Q: What does GGA-PBE give for intermetallic TiCoAgAl [No. 99] ((001) plane strained biaxially by -2.4%)?
A: The cell volume per atom is 14 A^3/atom.

Task: estimate the GGA-PBEsol result for intermetallic NbRhCo₂ [No. 123].
Answer: electronic DOS in a window of about ±0.2 eV centered on the Fermi energy 0.863 states/eV per atom, mean carrier speed at the Fermi energy 3.145 10⁵ m/s, direction-averaged Drude plasma frequency 4.847 eV, basal-plane Drude plasma energy ħω_p 4.780 eV, bare c-axis plasma frequency ω_p,c 4.979 eV and directionally averaged resistivity–mean free path product 9.030 10⁻¹⁶ Ω m²

Q: What does r²SCAN give for fluorite TiO₂ [No. 225] (remark: doubtful: it includes the strain energy of another functional's geometry)?
A: The ΔE vs. anatase is 284.7 meV per atom.

Q: What does GW (G₀W₀@PBEsol) give for alpha-GeSe [Pnma]?
A: The computed band gap is 0.9 eV.
Experimentally, it has a band gap of 1.08 eV (powder, optical reflectance).

Q: What does GGA-PBEsol give for epsilon-TaN [No. 189] (+1.6% [0001] uniaxial strain, lateral dimensions fixed)?
A: The electronic DOS in a window of about ±0.2 eV centered on the Fermi energy is 0.100 states/eV per atom, the energy relative to the unstrained structure is 5.784 meV per atom and the applied uniaxial stress (σ > 0 for tension) is 10.65 GPa.

Q: What does GGA-PBEsol give for TiSi₂O₆ [No. 21]?
A: The d_max from Si to its first coordination shell is 1.627 Å.

Q: What does GGA-PBEsol give for intermetallic Ru₃Ni [No. 71] (at p = 4.5 GPa)?
A: The cell volume per atom is 13 A^3/atom.

Task: estimate the optB88-vdW result for cubic ReO3 [Pm-3m] (at 10 GPa).
Answer: computed band gap 0.0 eV
In the lab, ReO3 (Pm-3m) at ambient pressure shows a band gap of 0 eV (metallic, no gap).